Crystal; Space group; Case; Theory; Remark; Result; lab value
Cu2O; Pn-3m; (111) surface, 7.3 Å film; DFT-LDA; -; EA 4.60 eV; Cu2O (cuprite, Pn-3m): electron affinity 3.2 eV
wurtzite magnesium telluride; -; (10-10) face, 16.0 Å slab; HSE06@PBE; -; calculated band-gap energy 3.16 eV; bulk MgTe (β, wurtzite, P63mc): band gap 3.49 eV (direct)
NiAl2O4; Fddd; neutral Al vacancy, 28-atom cell; DFT (PBEsol); -; "density of states N(E) averaged over approximately E_F ± 0.4 eV 0.305 states/eV per atom; degree of spin polarisation around E_F -85.00 %; net spin magnetic moment per cell 11 μ_B; maximum site-projected spin moment 1.713 μ_B"; -
Ru2TaTi; P4/mmm, tetragonal; (110) face, 8.7 Å slab; DFT (PBEsol); -; vacuum work function 4.67 eV; -
ordered Hf0.2Zr0.4Ti0.4N; C2/m, monoclinic; neutral Hf antisite on the Zr site (HfZr), 30-atom supercell, referenced to the pure elements; DFT (PBEsol); -; formation enthalpy 0.02 eV; -
3R-MoSSe; R3m; sheet, 1 layer; PBE+D2; doubtful; EA 4.32 eV; -
B20-type manganese monogermanide; -; (001) face, 4.7 Å slab; DFT-LDA; doubtful: it includes the strain energy of another functional's geometry; surface energy σ 1.77 J/m^2; -
AlGaInSb3; Imm2, orthorhombic; -; HSE06@PBE; -; calculated band-gap energy 0.88 eV; -
HfPdBi; I4mm; neutral Hf-on-Bi antisite, 27-atom cell, from the pure elements; DFT (PBEsol); doubtful: it includes the strain energy of another functional's geometry; formation enthalpy -0.11 eV; -
AlAs3Ga5P3; Cm, monoclinic; -; DFT (PBEsol); -; "reciprocal of the direction-averaged inverse hole effective mass 0.172 mₑ; Voigt–Reuss–Hill shear modulus 46.85 GPa; Young's modulus (Voigt–Reuss–Hill average) 116.8 GPa; frequency of the highest optical mode at Γ in the computed cell 419.4 cm^-1; enthalpy of mixing ΔH_mix from the R3m end members Al2PAs and Ga2PAs 4.932 meV/atom; polycrystalline Poisson's ratio ν (Hill average) 0.247"; -
Sn3S2Se4; Cm; sheet, 2 layers; PBEsol+D3; doubtful; EA 5.23 eV; -
ordered Ge0.5Si0.5O2; C222_1, orthorhombic; (110) face, 15.0 Å slab; DFT (PBEsol); -; "average nearest-neighbor distance 1.646 Å; z_max − z_min of the slab's atomic positions 13.88 Å; shortest interatomic distance 1.604 Å"; -